DFT results

Compound, Space group, Case, Method, Remark, Highest Γ-point phonon frequency [cm-1], expt.
GeSe, "P3m1, no. 156", -, DFT-LDA, doubtful: it relaxed to a cell whose proportions differ from the given one's by over 8%; without LO-TO splitting, 240, "GeSe (gamma, hexagonal layered, P63mc): highest zone-centre phonon 269 cm⁻¹ (Raman spectroscopy)"
SnMo3S6Te2, "P3m1, no. 156", -, r²SCAN+D3(BJ), without LO-TO splitting, 433, -
BaCo2Sb2 (barium cobalt antimonide), "I4/mmm, no. 139", -, PET-OMat-S (machine-learned potential), without LO-TO splitting, 226, -
Hf-Zr compound HfZr4, "I4/m, no. 87", -, GGA-PBEsol, without LO-TO splitting, 165, -
Ta-Nb-W-Ag compound Ta2NbWAg2, "Cmmm, no. 65", -, GGA-PBEsol, without LO-TO splitting, 214, -
rhombohedral Bi, R-3m, -0.8% biaxial strain in the (11-20) plane, GGA-PBEsol, without LO-TO splitting, 97, "unstrained Bi (rhombohedral (A7), R-3m): highest zone-centre phonon 98 cm⁻¹ (Raman)"
Ta-W-Mo compound TaW2Mo, "Immm, no. 71", at 16 GPa, EAM (force field), without LO-TO splitting, 262, -
Zr-Ir compound Zr2Ir, "I4/mcm, no. 140", -, PET-MAD-S 1.6 (machine-learned potential), without LO-TO splitting, 193, -
Cu2ZrAs2 (copper zirconium arsenide), "P-3m1, no. 164", -, r²SCAN, without LO-TO splitting, 231, -
InMgF3 (indium magnesium fluoride), "Pm-3m, no. 221", -, PET-MAD-S 1.6 (machine-learned potential), without LO-TO splitting, 378, -
Mg-Ir compound MgIr3, "Imm2, no. 44", at 12 GPa, PET-OMat-S (machine-learned potential), without LO-TO splitting, 365, -
chalcopyrite CuInS2, I-42d, -, r²SCAN, without LO-TO splitting, 320, highest zone-centre phonon 328 cm⁻¹ (infrared spectroscopy)